hexagonal Co3Si (P6_3/mmc)
functional: HISS
computed band gap: 0.00 eV
lab value: Co3Si (phase not stated): band gap 0 eV (metallic, no gap)

tetragonal Ta3Pb (P4/mmm)
functional: WC
density of states within about 0.2 eV of the Fermi level: 0.572 states/eV per atom
mean Fermi velocity: 3.997 10⁵ m/s

hexagonal LaRh3Al2 (P6/mmm)
functional: DFT-HSE06
lowest optical phonon at the zone centre (negative if imaginary): 22.58 cm⁻¹

HfTa2VC3 (R3m)
functional: SevenNet-0 (machine-learned potential)
bulk modulus: 231 GPa

L12 Ni3Co (Pm-3m), (001) plane strained biaxially by +2.4%
functional: r²SCAN+rVV10
remark: doubtful: the cells may be in different spin or electronic states, so their differences needn't come from the stated change
volume: 10.6 Å³/atom

rhombohedral MgRh5 (R32)
functional: PET-OMAD-S (machine-learned potential)
lowest optical phonon at the zone centre (negative if imaginary): 116.6 cm⁻¹

15R-silicon carbide (R3m), uniaxially strained by +0.8% along [11-20]
functional: non-SCC DFTB (tight binding)
energy relative to the unstrained cell: 0.909 meV/atom
uniaxial stress, positive in tension: 3.412 GPa

hexagonal Ti6ZnSi (P-6m2)
functional: DFT-HSE06
computed band gap: 0.00 eV

trigonal ZnLaNi2As2 (P-3m1), constrained to the MgLaNi2As2 lattice
functional: r²SCAN+rVV10
density of states within about 0.2 eV of the Fermi level: 0.627 states/eV per atom

orthorhombic Ta3W4Ti (Pmm2)
functional: DFT-HSE06
density of states within about 0.2 eV of the Fermi level: 0.706 states/eV per atom

stishovite (silica) (P4_2/mnm), uniaxially strained by -3% along [100]
functional: SCAN
computed band gap: 6.69 eV
lab value: unstrained SiO2 (P42/mnm): optical gap 8.75 eV (single crystal, 290 K, optical absorption threshold)

cubic Mg3BeTe4 (P-43m)
functional: DFT-r2SCAN
lowest optical phonon at the zone centre (negative if imaginary): 60.93 cm⁻¹